Computed values

In experiments on HO (P41212), the volume is 8.24 Å³/atom (diffraction). At the rev-vdW-DF2 level, HO (P41212) shows an atomic volume of 8 Å^3/atom.
According to GGA-PBE, CoAuCu2Sn4 (P3m1) (-2% uniaxial strain along [11-20]) has an atomic volume of 20 Å^3/atom.
According to PET-OMat-S (machine-learned potential), MgCoO2 (Pmn21) has an atomic volume of 12 Å^3/atom.
According to GFN1-xTB (tight binding), In3PAs2 (I-4m2) has an atomic volume of 28 Å^3/atom.
At the GGA-PBEsol level, Ni4CoFe5 (P2/m) shows an atomic volume of 11 Å^3/atom.
At the rev-vdW-DF2 level, MoZrS4 (P2/m) shows an atomic volume of 19 Å^3/atom.
According to PET-OMat-S (machine-learned potential), Ga3Au (Amm2) ((001) in-plane biaxial strain of +1.5%) has an atomic volume of 19 Å^3/atom.
At the PET-OMat-S (machine-learned potential) level, WMoN2 (P63/mmc) shows an atomic volume of 10 Å^3/atom.
At the GFN1-xTB (tight binding) level, ordered Ge0.875Si0.125C (P3m1) ((0001) in-plane biaxial strain of -1.6%) shows an atomic volume of 13 Å^3/atom.
At the TPSS level, YMgKN2 (P-4m2) shows an atomic volume of 22 Å^3/atom.
According to SevenNet-l3i5 (machine-learned potential), Co2Al (P-3m1) has an atomic volume of 12 Å^3/atom.
At the r2SCAN+rVV10 level, TiNbS4 (P-6m2) shows an atomic volume of 20 Å^3/atom.